CePd2In (P63/mmc): calculated and measured properties

### Band gap
| source | value | notes |
|---|---|---|
| HSE06 | 0.00 eV | calculated |
| PBEsol | 0.00 eV | calculated |
| PBE | 0.00 eV | calculated |
| r2SCAN | 0.00 eV | calculated |
| HSE12s | 0.00 eV | calculated |
| mBEEF | 0.00 eV | calculated |
| experiment | 0 eV | a metal, no gap |

### Lattice constant c
| source | value | notes |
|---|---|---|
| PBEsol | 8.876 Å | calculated |
| experiment | 9.198 Å | powder X-ray diffraction |
| experiment | 9.197 Å | diffraction |

### Lattice constant a
| source | value | notes |
|---|---|---|
| PBEsol | 4.599 Å | calculated |
| experiment | 4.627 Å | powder X-ray diffraction |
| experiment | 4.627 Å | diffraction |